Calculated properties

In experiments on CuP2 (P21/c), the density is 4.2 g/cm³ (CuP2 type, 298 K). At the HSE06+D3 level, monoclinic copper diphosphide [P2₁/c] shows a theoretical direct gap E_g^dir of 1.57 eV, a crystal density of 4.52 g/cc and an E_hull (compound itself excluded from the hull) of -52 meV per atom. According to HSE06+D3, rhombohedral ScSb₃Te₆ [R-3m] has a theoretical direct gap E_g^dir of 0.73 eV, a theoretical SOC-corrected band gap of 0.63 eV, a crystal density of 6.53 g/cc and an E_hull (compound itself excluded from the hull) of 11 meV per atom. According to HSE, trigonal Al₃Ca₃SbSi₂O₁₄ [P321] has a theoretical direct gap E_g^dir of 6.13 eV. At the HSE level, rhombohedral InScTe₃ [R3c] shows a theoretical direct gap E_g^dir of 1.23 eV and a theoretical SOC-corrected band gap of 0.82 eV. According to HSE, monoclinic Zn₂Si₂AsP₃ [C2] has a theoretical direct gap E_g^dir of 1.89 eV. At the HSE level, AgCuCdSnSe4 [I-4] shows a theoretical direct gap E_g^dir of 0.61 eV. At the HSE level, tetragonal ordered Zr₀.₇₅Ti₀.₂₅O₂ [I-42m] shows a theoretical direct gap E_g^dir of 5.20 eV. According to HSE, monoclinic CaGe₃Se₄ [Pm] has a theoretical direct gap E_g^dir of 0.92 eV. According to HSE, orthorhombic potassium beryllium phosphate [Pna2₁] has a theoretical direct gap E_g^dir of 7.21 eV. According to r²SCAN, RbInW2O8 [P-3m1] has a theoretical direct gap E_g^dir of 5.26 eV. According to r²SCANh, monoclinic BiLaCaSrO₆ [P2₁] has a theoretical direct gap E_g^dir of 4.11 eV, a theoretical SOC-corrected band gap of 3.94 eV, a crystal density of 6.42 g/cc and an E_hull (compound itself excluded from the hull) of -26 meV per atom. At the HSE level, orthorhombic mercury hydroxyfluoride [P2₁2₁2₁] shows a theoretical direct gap E_g^dir of 3.40 eV, a crystal density of 7.28 g/cc and an E_hull (compound itself excluded from the hull) of -47 meV per atom. At the HSE level, triclinic GaSiO₃ [P1] shows a theoretical direct gap E_g^dir of 4.64 eV. At the HSE level, Ga2Si2O7 [C2/c] shows a theoretical direct gap E_g^dir of 5.94 eV, a theoretical SOC-corrected band gap of 5.94 eV, a crystal density of 4.18 g/cc and an E_hull (compound itself excluded from the hull) of 36 meV per atom. At the HSE06+D3 level, rhombohedral ZnHgTeS [R3m] shows a theoretical direct gap E_g^dir of 0.63 eV, a theoretical SOC-corrected band gap of 0.38 eV, a crystal density of 6.78 g/cc and an E_hull (compound itself excluded from the hull) of 149 meV per atom. As measured, Zn2TiO4 (cubic inverse spinel, Fd-3m) has an optical gap of 3.44 eV (direct Tauc plot, phase assigned within multiphase powder, diffuse reflectance Tauc plot). At the HSE level, ordered inverse spinel dizinc titanate shows a theoretical direct gap E_g^dir of 4.18 eV. In the lab, Al2Ca3Ge3O12 (Ia-3d) shows an optical gap of 6.0 eV (garnet, approximate, absorption edge near 210 nm, diffuse reflectance) and a density of 4.37 g/cm³ (garnet, powder, buoyancy in n-octane). According to r²SCANh, cubic Al₂Ca₃Ge₃O₁₂ [Ia-3d] has a theoretical direct gap E_g^dir of 5.53 eV, a crystal density of 4.39 g/cc and an E_hull (compound itself excluded from the hull) of -53 meV per atom. According to HSE, Sm3GaO6 [Cmc21] (remark: 4f levels left out) has a theoretical direct gap E_g^dir of 5.47 eV and a theoretical SOC-corrected band gap of 5.31 eV. At the HSE level, orthorhombic AsPO₅ [P2₁2₁2₁] shows a theoretical direct gap E_g^dir of 4.68 eV. At the HSE level, hexagonal Sr₃AsP₂ [P-62m] shows a theoretical direct gap E_g^dir of 1.77 eV, a theoretical SOC-corrected band gap of 1.01 eV, a crystal density of 3.78 g/cc and an E_hull (compound itself excluded from the hull) of 10 meV per atom. According to r²SCAN+U, monoclinic Cu₅VO₁₀As [P2₁/c] has a theoretical direct gap E_g^dir of 1.50 eV. According to HSE, trigonal ordered Ge₀.₇₅Si₀.₂₅O₂ [P3₂21] has a theoretical direct gap E_g^dir of 5.88 eV. According to HSE, orthorhombic Li₂KAs [Pmmn] has a theoretical direct gap E_g^dir of 1.44 eV. Experimentally, Cu3AsS4 (I-42m) has a band gap of 1.2 eV and a density of 4.4 g/cm³ (luzonite). At the r²SCANh level, Cu3AsS4 [I-42m] shows a theoretical direct gap E_g^dir of 0.91 eV, a theoretical SOC-corrected band gap of 0.78 eV, a crystal density of 4.52 g/cc and an E_hull (compound itself excluded from the hull) of -4 meV per atom.